Computed values

HSE03 gives zinc-blende BP a calculated minimum vertical band gap of 4.155 eV. Experiment gives BP (F-43m) a smallest direct gap of 4.25 eV (film, photo- and electroreflectance).
revPBE predicts that rock-salt NaF (Fm-3m) (at 1.5 GPa) has a calculated minimum vertical band gap of 6.322 eV. Measurements on NaF (Fm-3m) at ambient pressure find an optical gap of 10.71 eV.
HSEsol predicts that 2H-SnS2 (P-3m1) (-1% biaxial strain in the (0001) plane) has a calculated minimum vertical band gap of 2.671 eV. When unstrained SnS2 (P-3m1) is measured, the smallest direct gap is 2.88 eV (optical measurement).
DFT (LDA) predicts that SrGaSiH (P3m1, trigonal) (cell parameters taken from BaGaSiH) has a calculated minimum vertical band gap of 0.811 eV.